Calculated properties

Calculations on orthorhombic ScVNi2H6 (space group Amm2) with DFT (r2SCAN) yield a largest atomic moment of 1.31 μB, a magnetisation of 0.00 T, a size of the spin polarisation at Fermi level of 0.0 % and a lead of parallel spins over the best other order of -102 meV per magnetic atom.
Calculations on monoclinic CrVTeBr3 (space group Pm) with r2SCAN+U+rVV10 (remark: the magnetic order is undecided) yield a largest atomic moment of 3.25 μB, a magnetisation of 0.44 T and a lead of parallel spins over the best other order of 0.9 meV per magnetic atom.
Calculations on triclinic NaAgZr2F11 (space group P-1) with DFT (r2SCAN) (remark: the magnetic order is undecided) yield a largest atomic moment of 0.62 μB, a magnetisation of 0.05 T and a lead of parallel spins over the best other order of 0.0 meV per magnetic atom.
With r2SCAN+U, we obtain for monoclinic LiCr2F6 (space group Pc) a largest atomic moment of 3.12 μB, a magnetisation of 0.80 T and a lead of parallel spins over the best other order of 2.6 meV per magnetic atom.
Calculations on orthorhombic VI2 (space group Pnma) with r2SCAN+rVV10 yield a largest atomic moment of 2.68 μB, a magnetisation of 0.37 T and a lead of parallel spins over the best other order of 4 meV per magnetic atom.
Calculations on triclinic RbBaFe2O3N (space group P-1) with DFT (r2SCAN) yield a largest atomic moment of 3.22 μB, a magnetisation of 0.00 T and a lead of parallel spins over the best other order of -588 meV per magnetic atom.
With DFT (r2SCAN), we obtain for hexagonal RbLaEuF6 (space group P-62c) (remark: the magnetic order is undecided) a largest atomic moment of 6.75 μB, a magnetisation of 0.58 T and a lead of parallel spins over the best other order of 0.0 meV per magnetic atom.
Calculations on tetragonal Rb2MgCrF6 (space group P4/mmm) with r2SCAN+U yield a largest atomic moment of 3.17 μB, a magnetisation of 0.00 T and a lead of parallel spins over the best other order of -5.2 meV per magnetic atom.
Calculations on orthorhombic VFe3Ni4 (space group Fmmm) with r2SCAN+rVV10 yield a largest atomic moment of 2.89 μB, a magnetisation of 1.17 T and a size of the spin polarisation at Fermi level of 24 %.
Calculations on monoclinic Mn4Co2ZnGa (space group C2) with DFT (r2SCAN) yield a largest atomic moment of 3.53 μB, a magnetisation of 0.00 T, a size of the spin polarisation at Fermi level of 0.0 % and a lead of parallel spins over the best other order of -112 meV per magnetic atom.
Calculations on tetragonal NdMnGe (space group P4/nmm) with DFT (r2SCAN) (remark: 4f moments left out) yield a largest atomic moment of 3.90 μB, a magnetisation of 0.00 T, a size of the spin polarisation at Fermi level of 0.0 % and a lead of parallel spins over the best other order of -171 meV per magnetic atom. In experiments on it, the ordered moment is 3.17 μB (for Mn, 2 K, neutron powder diffraction).
With DFT (r2SCAN), we obtain for TaMnP (space group Pnma) a largest atomic moment of 2.31 μB, a magnetisation of 0.00 T, a size of the spin polarisation at Fermi level of 0.0 % and a lead of parallel spins over the best other order of -114 meV per magnetic atom.